HSE06 hybrid DFT predicts that Zr2InB2 in Cmmm has a ΘD (elastic) of 475.1 K. HSE12s predicts that Y₃PtAl₃Sn₂ in P6̄2m (cell parameters taken from Y₃CoAl₃Sn₂) has a computed band-gap energy of 0.00 eV. rVV10 gives ScAt₃ in Cmcm a softest optical mode frequency at q = 0 (negative if unstable) of 20.13 cm⁻¹. HSE06 hybrid DFT gives AlB₂PAs₂ in Imm2 (+3.6% uniaxial deformation along [010]) a computed band-gap energy of 1.18 eV. DFT-LDA predicts that W₄MoC₄ in I4/m has a computed band-gap energy of 0.00 eV. GFN1-xTB (tight binding) predicts that Ga4As3P in Amm2 has a cell volume per atom of 24.9 Å3/atom. DFT (PBEsol) predicts that NaAuC₂ in P4/mmm has a softest optical mode frequency at q = 0 (negative if unstable) of 60.66 cm⁻¹. DFT (PBEsol) predicts that Cd₂La₃In in P4/mmm has an elastic stiffness c44 of 29.65 GPa, a direction-averaged ωp of 3.568 eV, an unscreened plasma energy in the basal plane of 3.476 eV, a Drude ħω_p (c-axis component) of 3.746 eV, a mean ρ0 × λ over crystal directions of 15.55 10⁻¹⁶ Ω m² and a resistivity–mean free path product in the basal plane of 14.53 10⁻¹⁶ Ω m². HSE06 hybrid DFT predicts that ordered In₀.₂₅Al₀.₇₅N in Amm2 (biaxially strained by +3% in the (001) plane) has a computed minimum direct energy gap of 3.143 eV. GW (G0W0 from HSE06) predicts that Te₂Se in R3m (+2.4% biaxial strain in (0001), no Poisson relaxation) has a computed band-gap energy of 0.58 eV. DFT (PBEsol) predicts that CsBe₄P₃ in P4/mmm has a lattice parameter a of 3.647 Å, a lattice constant c of 9.928 Å, a mass density of 3.293 g cm⁻³ and an average nearest-neighbour interatomic distance of 2.347 Å. r2SCAN meta-GGA predicts that Ti4AuInC2 in P-6m2 (remark: doubtful: the average over energy may be far from the value at the Fermi level itself, and can even change the other way) has an electronic density of states near the Fermi level (within about 0.2 eV) of 0.667 states/eV per atom. DFT-LDA gives PbLaNaSeTe2 in Cmcm a cell volume per atom of 29.4 Å3/atom. HSE06 hybrid DFT predicts that Zr₂PdSi₂ in Immm has a ΘD (elastic) of 498.6 K. HSE06 hybrid DFT gives GaAl₂N₃ in P3m1 (-1% uniaxial deformation along [0001]) a computed band-gap energy of 4.32 eV. In the lab, GaAl2N3 (alloy, P63mc) shows a band gap of 4.87 eV (film, optical transmittance and reflectance). PET-MAD-S 1.6 (machine-learned potential) gives MgHf₂C in P6₃/mmc a cell volume per atom of 18.0 Å3/atom. HSE06 hybrid DFT gives W₂Al in I4/mcm a softest optical mode frequency at q = 0 (negative if unstable) of 99.68 cm⁻¹. GAM predicts that Au₃ZnAl₂ in P4/mmm (remark: without LO-TO splitting) has a highest phonon wavenumber at q = 0 (without LO–TO splitting) of 271 cm⁻¹. vdW-DF3-opt2 gives CaTi₂Ga₄ in I4/mmm a cell volume per atom of 17.5 Å3/atom. HSEsol predicts that CoO in Cmc2₁ (remark: doubtful: it relaxed to a cell whose proportions differ from the given one's by over 8%) has a largest local spin magnetic moment μ_spin of 2.527 Bohr magnetons. In the lab, CoO (Fm-3m) shows an ordered moment of 3.8 μB (for Co, bulk). r2SCAN meta-GGA gives Rb₂LiRhBr₆ in P3̄m1 (+2% uniaxial deformation along [112̄0]) a mean lateral strain ε_lat of -0.405 %. HSE06 hybrid DFT gives Sc₆As₂PSb₃ in C2/m a cell volume per atom of 22.4 Å3/atom. r²SCAN+D3(BJ) gives WMo₂S₅Te in Cm a lattice parameter a of 13.02 Å, a unit cell dimension b of 3.229 Å, a lattice constant c of 9.921 Å, a mass density of 6.323 g cm⁻³, an average nearest-neighbour interatomic distance of 2.432 Å and an angle β between the conventional lattice vectors a and c of 123.3 degrees. RPA@r²SCAN gives Hf₃Al₅B in R32 (remark: doubtful: the cell and its end members may not have kept one structure) a HfB₂–HfAl₂ mixing energy (P6/mmm endmembers as reference) of 261.4 meV per atom.